Simulation summary

Q: What does PBE give for La2ScGa9 (P-3m1, #164)?
A: The DOS near EF (about ±0.4 eV) is 0.455 states/eV per atom.

Task: estimate the PBE result for Nb2CN (P4/nmm, #129) (remark: doubtful).
Answer: DOS near EF (about ±0.4 eV) 0.461 states/eV per atom

Task: estimate the rev-vdW-DF2 result for Ga3B3N5As (P3m1, #156) (1 GPa).
Answer: DOS near EF (about ±0.4 eV) 0.129 states/eV per atom

Q: What does r2SCAN give for Rb4Au7Sn2 (R-3m, #166) (+0.75% [0001] uniaxial strain)?
A: The DOS near EF (about ±0.4 eV) is 0.244 states/eV per atom, the strain energy Es is 0.209 meV atom⁻¹ and the uniaxial normal stress (compression negative) is 0.308 GPa.

Q: What does PBEsol give for TiTe2 (Fd-3m, #227)?
A: The DOS near EF (about ±0.4 eV) is 0.510 states/eV per atom.

Task: estimate the vdW-DF-C09 result for SbVSe4 (P6_3/mmc, #194).
Answer: DOS near EF (about ±0.4 eV) 0.633 states/eV per atom, spin polarisation near the Fermi level 44.68 % and maximum spin magnetic moment on a single atom 1.279 μB

Task: estimate the r2SCAN result for CuAl5 (Pmmn) (at 3 GPa).
Answer: DOS near EF (about ±0.4 eV) 0.365 states/eV per atom

Q: What does PBEsol give for HfZr5N6 (C2/m, #12) (+1.5% [010] uniaxial strain)?
A: The DOS near EF (about ±0.4 eV) is 0.319 states/eV per atom, the strain energy Es is 2.852 meV atom⁻¹ and the uniaxial normal stress (compression negative) is 5.379 GPa.

Q: What does LDA give for Mo3ZrS8 (P-6m2, #187)?
A: The DOS near EF (about ±0.4 eV) is 0.147 states/eV per atom.

Q: What does PBE+D3(BJ) give for Mo4S5SeTe2 (P3m1) (at 2 GPa)?
A: The DOS near EF (about ±0.4 eV) is 0.115 states/eV per atom.

Q: What does WC give for NaSi5 (P-42_1m, #113) (remark: doubtful: the k-mesh, or the interpolation on it, may be too coarse)?
A: The DOS near EF (about ±0.4 eV) is 0.229 states/eV per atom.

Task: estimate the PBE result for TaNb5N6 (C2/m, #12).
Answer: DOS near EF (about ±0.4 eV) 0.313 states/eV per atom

Task: estimate the LDA result for TiPd2NiSi4 (Pm, #6).
Answer: DOS near EF (about ±0.4 eV) 0.447 states/eV per atom

Q: What does PBE give for Pd5Al3 (Pbam, #55) (-1.5% (010) biaxial strain)?
A: The DOS near EF (about ±0.4 eV) is 0.293 states/eV per atom.

Q: What does optB86b-vdW give for Sn6SiC5 (Cm, #8) (6 GPa)?
A: The DOS near EF (about ±0.4 eV) is 0.262 states/eV per atom.

Task: estimate the r2SCAN result for RuCo2NiSi8 (Cm, #8).
Answer: DOS near EF (about ±0.4 eV) 0.325 states/eV per atom

Task: estimate the r2SCAN result for SrRuO3 (Imma, #74).
Answer: DOS near EF (about ±0.4 eV) 0.274 states/eV per atom, spin polarisation near the Fermi level -83.66 % and maximum spin magnetic moment on a single atom 1.125 μB
In experiments on SrRuO3 (Pnma), the ordered moment is 1.4 μB (for Ru, at a low temperature, by neutron diffraction, on a powder).

Task: estimate the rVV10 result for Hf2Si4C5 (R-3m, #166) (fixed Ti2Si4C5 cell).
Answer: DOS near EF (about ±0.4 eV) 0.184 states/eV per atom

Q: What does LAK give for TiRu3O8 (Immm, #71)?
A: The DOS near EF (about ±0.4 eV) is 0.615 states/eV per atom.

Q: What does PBE give for AgSe (Fm-3m, #225) (remark: doubtful)?
A: The DOS near EF (about ±0.4 eV) is 0.472 states/eV per atom.

Q: What does PBEsol give for NbMoCSi (Pmn2_1, #31)?
A: The DOS near EF (about ±0.4 eV) is 0.569 states/eV per atom and the configurational energy relative to the ordered P3m1 structure containing 14% unlike pairs is -3.236 meV atom⁻¹.

Task: estimate the LDA result for NbMoW2S4Se4 (P-6m2).
Answer: DOS near EF (about ±0.4 eV) 0.220 states/eV per atom

Q: What does PBE+D3(BJ) give for Mo3ReS8 (P-6m2, #187) (+0.8% (0001) biaxial strain)?
A: The DOS near EF (about ±0.4 eV) is 0.266 states/eV per atom, the strain energy Es is 1.371 meV atom⁻¹ and the average in-plane stress (σxx + σyy)/2 (tensile > 0) is 1.666 GPa.

Task: estimate the LDA result for Fe9PtPd2 (Cmmm, #65) (sheared by +1.8% between the [100] and [010] axes).
Answer: DOS near EF (about ±0.4 eV) 1.403 states/eV per atom, spin polarisation near the Fermi level -14.26 % and maximum spin magnetic moment on a single atom 2.484 μB